MgTa3 (#123) by GAM → lowest optical phonon at the zone centre (negative if imaginary) 118.2 cm⁻¹
LiNbO3-type TiZnO3, -3% [0001] uniaxial strain by DFT (PBEsol) → lowest optical phonon at the zone centre (negative if imaginary) 122.4 cm⁻¹, mean electronic relative permittivity 6.293, long-wavelength refractive index (mean over directions) 2.509, birefringence (extraordinary less ordinary index) -0.173
ZnCd4SeTe4 (#119), -0.75% biaxial strain parallel to (001) by hybrid DFT (HSE06) → calculated band gap 1.46 eV
AlBAs2 (R3m), +1% biaxial strain in the (0001) plane by PBEsol0 → calculated smallest direct gap 1.830 eV
Cd3BeSe2Te2 (#35) by DFT (r2SCAN) → bulk modulus 50 GPa
AlGaSe5 (I-4) by DFT (LDA) (remark: doubtful) → hole mass (harmonic mean over directions) 0.541 m_e
cubic BAs by hybrid DFT (HSE06) → volume 13.6 Å³ per atom [expt.: volume = 13.63 Å³/atom (diffraction)]
IrAgNiCo (#25), +0.5% [010] uniaxial strain by SevenNet-l3i5 (machine-learned potential) → energy relative to the unstrained cell 0.241 meV/atom, uniaxial stress, positive in tension 1.129 GPa
CaBa2GeTe4 (#10) by DFT (LDA) → hole mass (harmonic mean over directions) 0.379 m_e
PbHgCs2Se4 (#82) by DFT (r2SCAN) → calculated band gap 0.67 eV
TiCaSb2 (#160) by DFT (PBEsol) → energy of formation -0.64 eV per atom
Mn2BaAs2O (#123) by DFT (PBEsol) → density 6.515 g/cm³, mean distance to the nearest neighbour 2.398 Å, mean distance from Mn to its 2 nearest neighbours 2.009 Å